First-principles data

crystal; space group; system; measured; functional; remark; result
MoSSe; P-6m2, No. 187; (0001) biaxial strain, ε = +1.5%; -; PBE+D3(BJ); -; cell volume per atom 19 Å3/atom
ScTaS2; P-3m1, No. 164; -; -; SevenNet-l3i5 (machine-learned potential); without LO-TO splitting; maximum zone-center phonon frequency (no LO-TO splitting) 314 cm-1
zincblende GaBi; -; -; -; vdW-DF-C09; without LO-TO splitting; maximum zone-center phonon frequency (no LO-TO splitting) 180 cm-1
Pb2SbNbO6; Amm2; -; -; r²SCAN; doubtful: it includes the strain energy of another functional's geometry; enthalpy of formation -1.8 eV/atom
PbFCl-type BaFI; -; -; static permittivity = 8.8; PBE; -; total (electronic + ionic) dielectric constant 10
TiSi3O8; P3m1; on the lattice of GeSi3O8; -; PBE; doubtful; average electron effective mass 4.29 m_0
W2Se3S; -; nanosheet, +1% in-plane biaxial strain; -; Stillinger-Weber (force field); -; "strain-induced change in total energy 2.866 meV/atom; mean in-plane stress (σ_xx + σ_yy)/2 (negative in compression) 1.473 N/m"
Na6CSe; P-6m2; -; -; r²SCAN; -; density of states within about 0.2 eV of the Fermi energy 0.167 states/eV per atom
KCa4AsO3; P-6m2, No. 187; (10-10) biaxial strain, ε = -3%; -; PBEsol; -; calculated direct gap E_g,dir 1.528 eV
2H-WTe2; P63/mmc; +1.5% biaxial strain in the (0001) plane; -; PBE; -; directionally averaged hole effective mass (harmonic mean) 1.135 m_0
CuAu-ordered Ga2AsSb; P-4m2, No. 115; -; -; PBEsol; without LO-TO splitting; maximum zone-center phonon frequency (no LO-TO splitting) 240 cm-1
BiAlO3; R3m, No. 160; (0001) biaxial strain, ε = +1.5%; -; LDA (VWN); -; calculated direct gap E_g,dir 2.918 eV
Hg8S2Se3Te3; Pm, No. 6; -; -; LDA; doubtful: it includes the strain energy of another functional's geometry; enthalpy of formation -0.1 eV/atom
GeReSe4; P3m1; at 0.5 GPa; -; rev-vdW-DF2; -; "density of states within about 0.2 eV of the Fermi energy 0.625 states/eV per atom; spin polarisation near the Fermi level 55.66 %; maximum local spin moment 0.680 μB"
Mn2NiGaN; P4/mmm; +1.8% shear strain between [001] and [100]; -; vdW-DF-cx; -; "density of states within about 0.2 eV of the Fermi energy 0.573 states/eV per atom; spin polarisation near the Fermi level -2.01 %; maximum local spin moment 1.599 μB; strain-induced change in total energy 0.660 meV/atom; shear stress σ_s 1.125 GPa"
Hf3ZrS8; Pmm2, No. 25; -; -; PBEsol; -; cell volume per atom 20 Å3/atom
LaScTaNbO8; P2, No. 3; -; -; r²SCAN; -; average electron effective mass 2.11 m_0
Mo4Ag; Fmmm, No. 69; [010] axis strained uniaxially by -1.5%; -; PET-MAD-S 1.6 (machine-learned potential); -; cell volume per atom 16 Å3/atom
SnSb; P-6m2, No. 187; -; SnSb (phase not stated): density = 6.94 g/cm³; PBE; -; "cell length a 3.360 Å; unit cell dimension c 5.665 Å; ρ 7.212 g/cm³; average nearest-neighbor distance 3.360 Å; minimum distance from Sn to any other atom 3.360 Å"
Ag2NiSn; Pm; +1.2% biaxial strain in the (001) plane; -; SevenNet-0 (machine-learned potential); -; cell volume per atom 18 Å3/atom
NaMgAs; P4/nmm, No. 129; (001) biaxial strain, ε = +2.4%; -; PBE0@PBE; -; calculated direct gap E_g,dir 2.189 eV
body-centered cubic Ag; -; -; Ag (Fm-3m): volume = 17.06 Å³/atom (diffraction); rev-vdW-DF2; -; cell volume per atom 18 Å3/atom
PdCoSi4; P4/mmm, No. 123; -; -; PET-OMat-S (machine-learned potential); -; "stiffness matrix element C44 47.94 GPa; polycrystalline Poisson's ratio ν (Hill average) 0.354; polycrystalline longitudinal elastic wave velocity v_l 5.951 km s⁻¹; polycrystalline transverse sound velocity 2.832 km s⁻¹; Debye temperature Θ_D from the average sound velocity 390.3 K"
C54 TiGe2; Fddd, No. 70; strained +5.4% in shear between [010] and [001]; -; PBE; -; density of states within about 0.2 eV of the Fermi energy 0.359 states/eV per atom